## hexagonal ScNi3Ga2 (space group P63/mmc, no. 194), -1% uniaxial strain along [0001]
r2SCAN results
cell parameter a: 4.057 Å
lattice constant c: 11.22 Å
ρ: 7.486 g cm⁻³
avg. NN distance r_NN: 2.467 Å
shortest Sc–X distance (X in the first shell): 2.705 Å
maximum distance from Sc to its first-shell neighbors: 2.972 Å

## tetragonal Y2Ni3ZnGe4 (space group P-4m2, no. 115), at 8 GPa
r2SCAN results
cell parameter a: 3.976 Å
lattice constant c: 9.692 Å
ρ: 7.694 g cm⁻³
avg. NN distance r_NN: 2.459 Å
shortest Ge–X distance (X in the first shell): 2.273 Å
maximum distance from Ge to its first-shell neighbors: 2.425 Å

## rhombohedral SbBPAs (space group R3m, no. 160)
r²SCAN+rVV10 results
cell parameter a: 3.173 Å
lattice constant c: 25.64 Å
ρ: 5.312 g cm⁻³
avg. NN distance r_NN: 2.137 Å

## orthorhombic Hf2ZrVN4 (space group Pmmm, no. 47)
r2SCAN results
cell parameter a: 3.194 Å
b-axis lattice constant: 4.486 Å
lattice constant c: 6.293 Å
ρ: 10.22 g cm⁻³
avg. NN distance r_NN: 2.219 Å
shortest V–X distance (X in the first shell): 2.210 Å

## orthorhombic MnFeGe (space group Pmmn, no. 59), at 8 GPa
r2SCAN results
cell parameter a: 3.052 Å
b-axis lattice constant: 3.828 Å
lattice constant c: 6.499 Å
ρ: 8.024 g cm⁻³
avg. NN distance r_NN: 2.412 Å
shortest Mn–X distance (X in the first shell): 2.423 Å

## LuAlH6 (space group R-3m)
HSE06 results
cell parameter a: 6.159 Å
lattice constant c: 5.898 Å
ρ: 5.347 g cm⁻³
avg. NN distance r_NN: 1.773 Å
shortest Lu–X distance (X in the first shell): 2.245 Å
maximum distance from Lu to its first-shell neighbors: 2.278 Å

## cubic strontium oxide (space group Pm-3m, no. 221)
r2SCAN results
cell parameter a: 3.110 Å
ρ: 5.718 g cm⁻³
avg. NN distance r_NN: 2.694 Å
lab value: SrO (rock-salt, Fm-3m): density = 5.1 g/cm³

## Mo2InGaO8 (space group Imm2), at 5 GPa
r2SCAN results
cell parameter a: 6.516 Å
b-axis lattice constant: 6.571 Å
lattice constant c: 6.223 Å
ρ: 6.287 g cm⁻³
avg. NN distance r_NN: 1.949 Å
shortest Mo–X distance (X in the first shell): 1.875 Å

## tetragonal Ag5FCl4 (space group I4/mmm, no. 139)
r2SCAN results
cell parameter a: 8.997 Å
lattice constant c: 5.266 Å
ρ: 5.455 g cm⁻³
avg. NN distance r_NN: 2.536 Å
shortest F–X distance (X in the first shell): 2.434 Å
maximum distance from F to its first-shell neighbors: 2.633 Å

## Ta2Mo5 (space group C2/m)
r2SCAN results
cell parameter a: 10.11 Å
b-axis lattice constant: 3.185 Å
lattice constant c: 7.120 Å
ρ: 12.31 g cm⁻³
avg. NN distance r_NN: 2.736 Å
angle β between the conventional lattice vectors a and c: 98.09 °

## MnNF (space group Pmn21)
r2SCAN results
cell parameter a: 2.868 Å
b-axis lattice constant: 4.778 Å
lattice constant c: 4.367 Å
ρ: 4.881 g cm⁻³
avg. NN distance r_NN: 1.894 Å
shortest N–X distance (X in the first shell): 1.826 Å

## tetragonal ZrSnO4 (space group I41md, no. 109)
HSE06 results
cell parameter a: 6.800 Å
lattice constant c: 6.463 Å
ρ: 6.088 g cm⁻³
avg. NN distance r_NN: 2.069 Å

## orthorhombic Hf3CrMn2Si6 (space group Immm, no. 71)
PBE results
cell parameter a: 5.098 Å
b-axis lattice constant: 7.921 Å
lattice constant c: 17.18 Å

## Cd6ZnS2Se5 (space group R3m), -3.6% biaxial strain in the (0001) plane
r2SCAN results
cell parameter a: 4.082 Å
lattice constant c: 75.26 Å
ρ: 5.498 g cm⁻³
avg. NN distance r_NN: 2.539 Å
shortest Se–X distance (X in the first shell): 2.436 Å
maximum distance from Se to its first-shell neighbors: 2.635 Å

## triclinic C6H12N2PdS4 (space group P-1, no. 2), at 4.5 GPa
HSE06+D3 results
cell parameter a: 5.956 Å
b-axis lattice constant: 6.736 Å
lattice constant c: 6.961 Å
ρ: 2.490 g cm⁻³
avg. NN distance r_NN: 1.269 Å
shortest Pd–X distance (X in the first shell): 2.289 Å
lab value: C6H12N2PdS4 (P-1): a = 6.482, b = 7.034, c = 7.68 Å (295 K, X-ray diffraction, on the paper's own axes)

## tetragonal Pt8Al (space group I4/mmm, no. 139), -3% uniaxial strain along [001]
r2SCAN results
cell parameter a: 8.434 Å
lattice constant c: 3.797 Å
ρ: 19.52 g cm⁻³
avg. NN distance r_NN: 2.718 Å
shortest Pt–X distance (X in the first shell): 2.705 Å
maximum distance from Pt to its first-shell neighbors: 2.865 Å

## tetragonal ScMnPt2 (space group P4/mmm, no. 123)
PBEsol results
cell parameter a: 4.061 Å
lattice constant c: 3.725 Å
ρ: 13.24 g cm⁻³
avg. NN distance r_NN: 2.755 Å
shortest Mn–X distance (X in the first shell): 2.755 Å
maximum distance from Mn to its first-shell neighbors: 2.872 Å

## cubic Ag7Ge (space group Fm-3m, no. 225)
r2SCAN results
cell parameter a: 8.214 Å
ρ: 9.919 g cm⁻³
avg. NN distance r_NN: 2.904 Å
shortest Ge–X distance (X in the first shell): 2.904 Å
maximum distance from Ge to its first-shell neighbors: 2.904 Å

## trigonal HfNbMo2N4 (space group P-3m1, no. 164)
r2SCAN results
cell parameter a: 2.970 Å
lattice constant c: 22.11 Å
ρ: 10.21 g cm⁻³
avg. NN distance r_NN: 2.173 Å

## Hf2Ni12Si7 (space group P-3)
r2SCAN results
cell parameter a: 9.148 Å
lattice constant c: 3.512 Å
ρ: 8.206 g cm⁻³
avg. NN distance r_NN: 2.307 Å

## tetragonal Ti2Cu3 (space group I4/mmm, no. 139), -1% biaxial strain in the (001) plane
PBEsol results
cell parameter a: 3.060 Å
lattice constant c: 14.20 Å
ρ: 7.154 g cm⁻³
avg. NN distance r_NN: 2.563 Å
shortest Cu–X distance (X in the first shell): 2.499 Å
maximum distance from Cu to its first-shell neighbors: 3.060 Å
lab value: unstrained Ti2Cu3 (I4/mmm): a = 3.13, c = 13.95 Å

## cubic Ca6Si2NF (space group Fm-3m, no. 225)
r2SCAN results
cell parameter a: 9.524 Å
ρ: 2.535 g cm⁻³
avg. NN distance r_NN: 2.536 Å

## rhombohedral MgCdHg2Te4 (space group R3m, no. 160)
r2SCAN results
cell parameter a: 4.634 Å
lattice constant c: 45.19 Å
ρ: 6.213 g cm⁻³
avg. NN distance r_NN: 2.826 Å

## monoclinic Rb2TlTb3S6 (space group C2/m, no. 12)
PBEsol results
cell parameter a: 6.957 Å
b-axis lattice constant: 12.05 Å
lattice constant c: 7.832 Å
ρ: 5.531 g cm⁻³
avg. NN distance r_NN: 2.862 Å
angle β between the conventional lattice vectors a and c: 107.2 °

## monoclinic ruthenium dioxide (space group C2/m, no. 12)
r2SCAN results
cell parameter a: 13.95 Å
b-axis lattice constant: 3.099 Å
lattice constant c: 4.648 Å
ρ: 6.611 g cm⁻³
avg. NN distance r_NN: 1.938 Å
angle β between the conventional lattice vectors a and c: 93.81 °
lab value: RuO2 (tetragonal, P42/mnm): density = 6.97 g/cm³ (relative density)

## trigonal Cd5HgS4Se2 (space group P3m1, no. 156)
HSE06 results
cell parameter a: 4.236 Å
lattice constant c: 20.70 Å
ρ: 5.413 g cm⁻³
avg. NN distance r_NN: 2.573 Å

## palmierite-type strontium orthovanadate, -1.5% biaxial strain in the (0001) plane
HSE06 results
cell parameter a: 5.558 Å
lattice constant c: 20.26 Å
ρ: 4.529 g cm⁻³
avg. NN distance r_NN: 1.878 Å
shortest Sr–X distance (X in the first shell): 2.430 Å
maximum distance from Sr to its first-shell neighbors: 2.842 Å
lab value: unstrained Sr3V2O8 (R-3m): a = 5.621, c = 20.1 Å (diffraction)

## orthorhombic LiAgCu4Ga2S8 (space group Amm2, no. 38), at 10 GPa
r2SCAN results
cell parameter a: 7.446 Å
b-axis lattice constant: 7.470 Å
lattice constant c: 9.747 Å
ρ: 4.686 g cm⁻³
avg. NN distance r_NN: 2.205 Å
shortest Cu–X distance (X in the first shell): 2.181 Å

## tetragonal Sn5SSe3Te (space group I4mm, no. 107), at 0.5 GPa
r2SCAN results
cell parameter a: 4.275 Å
lattice constant c: 30.62 Å
ρ: 5.878 g cm⁻³
avg. NN distance r_NN: 2.824 Å
shortest Sn–X distance (X in the first shell): 2.673 Å
maximum distance from Sn to its first-shell neighbors: 3.608 Å

## α-CF4 (space group C2/c)
HSE06+D3 results
remark: doubtful: two programs disagree under rVV10
cell parameter a: 8.515 Å
b-axis lattice constant: 4.311 Å
lattice constant c: 8.393 Å
lab value: a = 8.435, b = 4.32, c = 8.48 Å (diffraction, on the paper's own axes)

## Ta4Ir5P5 (space group I-4)
HSE06 results
cell parameter a: 9.171 Å
lattice constant c: 5.877 Å
ρ: 12.36 g cm⁻³
avg. NN distance r_NN: 2.477 Å
shortest P–X distance (X in the first shell): 2.456 Å
maximum distance from P to its first-shell neighbors: 2.988 Å

## BSe (space group Fmm2)
HSE06+D3 results
cell parameter a: 3.219 Å
b-axis lattice constant: 14.79 Å
lattice constant c: 5.570 Å
ρ: 4.497 g cm⁻³
avg. NN distance r_NN: 1.893 Å